Calculated properties

Formula; Space group; System; experiment; Theory; Remark; Result
Zr4Ir4Si3Ge; Pm, no. 6; -3% uniaxial strain along [100]; -; MACE-MPA-0 (machine-learned potential); -; volume 16.3 Å3/atom
distrontium iridium tetroxide; P4/mmm, no. 123; -3% biaxial strain in the (100) plane; unstrained Sr2IrO4 (tetragonal layered perovskite, I41/acd): ordered moment = 0.208 μB (single crystal, for Ir, 4 K, single-crystal neutron diffraction); HSE; -; max. atomic spin moment m_s 1.742 μ_B
MnPt2Sb; I4/mmm; -; -; SevenNet-0 (machine-learned potential); doubtful: it relaxed to a cell whose proportions differ from the given one's by over 8%; formation energy from the elements -0.22 eV atom⁻¹
In4Ga2P3As3; P-4m2, no. 115; -; -; GGA-PBEsol; -; "G_Hill 33.42 GPa; Young's modulus (Voigt–Reuss–Hill average) 85.55 GPa; C11 115.9 GPa; C12 27.88 GPa; C13 49.71 GPa"
Be4Zn2Se5Te; P3m1, no. 156; -; -; r²SCAN; -; calculated bandgap energy 2.41 eV
Pt2Ge; P63/mmc; -; -; MS2; doubtful: it includes the strain energy of another functional's geometry; formation energy from the elements -0.25 eV atom⁻¹
Ta3W13; Amm2, no. 38; -; -; r²SCAN; -; formation energy from the elements -0.07 eV atom⁻¹
Ti3GeO; Pm-3m, no. 221; on the lattice of Ti3PbO; -; TM; -; total magnetic moment per atom 0.51 μB/atom
Cu2GaMnSe4; I-42m, no. 121; -; -; HSE; -; max. atomic spin moment m_s 4.301 μ_B
Hf3Fe2Ni; I4/mmm, no. 139; I4/mmm order with 67% unlike pairs; -; GGA-PBEsol; -; bulk modulus B_0 180 GPa
Zr2Nb4TaMoGe4; I4mm, no. 107; -; -; AM05; -; density of states N(E) averaged over approximately E_F ± 0.4 eV 0.555 states/eV per atom
Mn2Fe3Pt3; R-3m, no. 166; -; -; GGA-PBEsol; not the ground state; total magnetic moment per atom 2.00 μB/atom